First-principles data

| compound | symmetry | case | method | remark | result | experiment |
|---|---|---|---|---|---|---|
| SiHF* dissociation to SiH* + F* on the CoSi(100) surface exposing both Co and Si | - | - | rev-vdW-DF2 | - | F-Si distance in the transition state (breaking bond) 1.99 Å; magnitude of the transition state's imaginary frequency (rigid slab) 102 cm-1; net Bader charge on the adsorbate in the transition state -0.27 e; zero-point correction to the forward barrier -0.02 eV | - |
| one Mo atom on free-standing graphene with a six-atom hole (one ring) whose 6 rim atoms are replaced by O | - | - | HSE06+rVV10 on r2SCAN+rVV10 geometries | the same calculation in r2SCAN+rVV10 missed its lab check | binding energy (at its deepest site, against the free atom, positive if bound) 1.67 eV; energy relative to the free atom (at the transition state for passing through) -0.12 eV; energy relative to an adatom on the pristine sheet (at its deepest site) -1.40 eV; energy relative to an adatom on the pristine sheet (at the transition state for passing through) 0.14 eV | - |
| reaction of Ga(CH3)3 with N2H4 to form Ga(NH2NH)(CH3)2 and CH4 in the gas phase | - | - | transition-state theory with Eckart tunneling on PW6B95-D3(BJ)//ωB97X-D3(BJ) | the same calculation in ωB97M-V missed its lab check on rates | log10 of the rate constant in cm³ molecule⁻¹ s⁻¹ (100 °C, high-pressure limit) -22.9; log10 of the rate constant in cm³ molecule⁻¹ s⁻¹ (200 °C, high-pressure limit) -21.1; log10 of the rate constant in cm³ molecule⁻¹ s⁻¹ (300 °C, high-pressure limit) -19.8; log10 of the rate constant in cm³ molecule⁻¹ s⁻¹ (400 °C, high-pressure limit) -18.8 | - |
| amorphous Al3O3N | - | one H2 molecule | transition-state theory on PBE0-D3(BJ) on r2SCAN+rVV10 geometries | not checked against measurements; a learned potential made the glass; for the intact gas, which may also react with the glass; uncertain by an order of magnitude or more; a real film may be far more permeable | log10 of the permeability in mol/(m s Pa) (dilute gas, 25 °C, median over 5 cells) -51.0; log10 of the permeability in mol/(m s Pa) (dilute gas, 200 °C, median over 5 cells) -37.2; log10 of the permeability in mol/(m s Pa) (dilute gas, 400 °C, median over 5 cells) -30.3 | - |
| gaseous TeHPh | - | name: hydrido(phenyl)tellurium | ωB97M-V//ωB97X-D3(BJ) | - | Te 5p share of the orbital emptied by vertical ionization 98 %; root-mean-square radius of the orbital emptied by vertical ionization 1.6 Å | - |
| clean ruthenium (0001) surface | - | reaction Hf(OtBu)4 → Hf(OtBu)3* + OtBu* (Hf(OtBu)4 = tetrakis(tert-butoxo)hafnium) at a full inhibitor layer of bis(dimethylamino)dimethylsilane (bound by SiMe2(NMe2)2 → SiC6H17N2* + ½ H2; 1.9 per nm²), less one molecule per cell,, surface cell area 1.57 nm², p = 10 Pa | transition-state theory on optB88-vdW//r2SCAN+rVV10 | not checked against measurements; a product has no bond to the surface, and might desorb; the product can fall back, so it assumes a further step that takes 1 s; with estimated vibrations | log10 of the net rate per site in s⁻¹, ignoring competing reactions (150 °C) -24.1; log10 of the net rate per site in s⁻¹, ignoring competing reactions (250 °C) -21.0; log10 of the net rate per site in s⁻¹, ignoring competing reactions (350 °C) -20.5 | - |
| wurtzite GaN | P63mc | Mn on Ga's site next to a vacancy of Ga, net spin 1 μB at charge +2 and 2 μB at charge +1 | DD-r2SCAN | the spin is unsure; may be a broken-symmetry spin state | transition level above valence band (+2/+1) 0.86 eV; transition level below conduction band (+2/+1) 2.83 eV | - |
| amorphous form of InGaZnO4 | - | Zn atom (neighbours O at 1.84, 1.87 and 1.96 Å; nearest metal Ga at 3.05 Å; 2.42 Å from the defect) at an O vacancy (charge +2; the missing O was bonded to 2 In and 1 Zn; nearest metals In at 1.9 Å, In at 2.3 Å, Zn at 2.4 Å, Ga at 3.4 Å and Ga at 3.5 Å) | HSE06 ΔSCF on r2SCAN geometries | not checked against measurements; a learned potential made the glass; includes a lasting rearrangement of the glass; without the cell's charged background, about 0.2 eV higher per unit of positive charge | core-level Zn 2p binding-energy shift (relative to its element's mean in the defect-free film) 0.84 eV | - |
| NbN/o-Hf0.5Zr0.5O2/NbN stack in short circuit ((001)-oriented Pca2_1 film, Nb-terminated (111) electrodes) | - | 8 cation planes thick, ordered alloy, rock-salt NbN strained to fit the film, abrupt single-domain model, polarization counted from cubic fluorite, planes counted from the interface that the polarization points away from | r2SCAN+rVV10 | not checked against measurements; an electrode reconstructed | mean cation Bader charge in cation plane 7 2.64 e; mean cation Bader charge in cation plane 8 2.13 e | - |
| amorphous SiO2 with 4.1 OH per nm² | - | reaction O-H* + MoF6 → O-MoF5* + HF at a full inhibitor layer of bis(dimethylamino)dimethylsilane (bound by SiMe2(NMe2)2 + H* → SiC4H12N* + C2H7N; 2.1 per nm²), less one molecule per cell,, 1.45 nm² cell, gas at 10 Pa | transition-state theory on HSE06-D3(BJ)//r2SCAN+rVV10 | not checked against measurements; one patch of a glass that a learned potential made; the reference layer relaxed to a lower form; the slab has a lower form; with estimated vibrations | log10 of the reverse rate constant in s⁻¹ (400 °C) 5.5; log10 of the reaction probability per collision (400 °C) -9.4 | - |
| tolbachite (CuCl2) | #12 | - | r2SCAN+rVV10//rev-vdW-DF2 | open d shells are described poorly without a U; only collinear orders in a small cell were searched | net magnetic moment per formula unit 1 μB; largest atomic moment 0.57 μB | ordered moment = 0.5 μB (for Cu, at 2 K, by neutron diffraction, on a powder) |
| CH2CH on C-precovered Rh(111) (4.0 C/nm²) | - | cell cross-section 1.01 nm^2 | rev-vdW-DF2 | this method missed its lab check on clean surfaces | formation energy (against CH4(g) and H2(g)) 1.81 eV; change in adsorption energy from the clean surface (positive if weaker) 0.27 eV | - |
| Rh⁺ + NO + 2e⁻ product channel in the electron ionization of gas-phase Rh(NO) | - | - | r2SCAN-D4//ωB97X-D3(BJ) | not checked against measurements; an atom's spin-orbit lowering may be too small | thermochemical threshold energy at 0 K 10.66 eV | - |
| gas-phase dissociative electron attachment e⁻ + SnH2(NHMe2) → SnH(NHMe2)⁻ (as loosely held pieces) + H | - | - | PBE0-D3(BJ)//ωB97X-D3(BJ) | not checked against measurements | thermochemical threshold energy at 0 K 2.04 eV | - |
| Pt | #225 | freestanding NW (wire axis ∥ [100], D = 1.25 nm), 32-atom repeat unit | DFT (PBEsol) | - | share of the bulk's bonds lost in the ideal cut (bonds of up to 3.32 Å) 22 %; share of undercoordinated atoms in the ideal cut 62 % | - |
| Σ13 (320)[001] symmetric tilt grain boundary in CsCl-type RuAl | - | - | r2SCAN meta-GGA | not checked against measurements; may depend on the cell's size | grain boundary energy 1.554 J/m²; excess volume per area 0.25 Å | - |
| bare W(110) | - | reaction BH3 → BH2* + H* (dissociative adsorption), 1.13 nm² cell | rev-vdW-DF2//r2SCAN+rVV10 | not checked against measurements | adsorption energy before reaction (negative if bound) -3.13 eV; reaction energy (from the separated reactants to the product) -3.11 eV; reaction energy (from the separated reactants to the product, at the best site found) -3.37 eV | - |
| SiMe3(NMe2) adsorbed on β-Si3N4(0001) with 6.0 F and 6.0 NH per nm² | - | intact molecule, surface coverage 0.67 nm^-2 | r2SCAN+rVV10 | - | net Bader charge on the adsorbate 0.04 e; vacuum level shift on adsorption -0.16 eV | - |
| iPrCpH adsorbed on hydroxylated α-Al2O3(0001), with 15.3 bridging OH per nm² | - | intact molecule, surface coverage 0.73 nm^-2 | rev-vdW-DF2//r2SCAN+rVV10 | not checked against measurements | adsorption energy (negative if bound) -0.70 eV | - |
| I2 stacking fault on (0001) in a random wurtzite Zn0.917Mg0.083O alloy | - | solute atoms not allowed to segregate | r2SCAN meta-GGA | this method missed its lab check | fault energy 76.6 mJ/m² | - |
| H/Si(111) at a coverage of one H on every top-layer Si atom | - | etch step (*Si)GeHCl2 + HCl(g) → *SiH + GeHCl3(g) (HCl breaking the last Ge-Si back bond), supercell cross-section 1.15 nm² | r2SCAN+rVV10 | - | change in the cell's outward dipole (at the transition state, from the surface before the step) -0.25 e Å; Hirshfeld charge of the reacting Si atom (at the transition state) 0.05 e; Hirshfeld charge of the reacting Ge atom (at the transition state) 0.34 e; Hirshfeld charge of the reacting Cl atom (at the transition state) -0.22 e; Hirshfeld charge of the reacting H atom (at the transition state) -0.03 e; change in the cell's outward dipole (after the step, with any gaseous product gone, from the surface before the step) 0.31 e Å | - |
| reaction Al(EtCp)Cl* → AlCl* + (EtCp)* on Al/Ir-terminated IrAl(110) | - | - | rev-vdW-DF2 | this method puts whole depositions too far uphill | reaction energy (each species adsorbed separately) 0.10 eV | - |
| the aqueous conversion of [Hg(NH3)3(H2O)2]²⁺ (square pyramidal, singlet) to [Hg(NH3)3(H2O)]²⁺ (seesaw, singlet) | - | balanced by liquid water | ωB97M-V/SMD//B3LYP-D4 with 12 explicit outer waters and a learned potential's vibrations | not checked against measurements; unsure by about 10 kJ/mol | standard Gibbs energy change at 25 °C 19.0 kJ/mol | - |
| clean (001) surface of C54-TiSi2 | - | reaction Ru(EtCp)(NC4H4) → Ru(EtCp)* + NC4H4* (Ru(EtCp)(NC4H4) = (ethylcyclopentadienyl)(pyrrolyl)ruthenium), simulation cell cross-section 1.57 nm² | rev-vdW-DF2//r2SCAN+rVV10 | r2SCAN+rVV10 missed its lab check on barriers; a higher saddle may lie on the way; the adsorbed molecule has a nearly broken bond; the slab has a lower form | activation barrier (from the adsorbed state) 0.53 eV | - |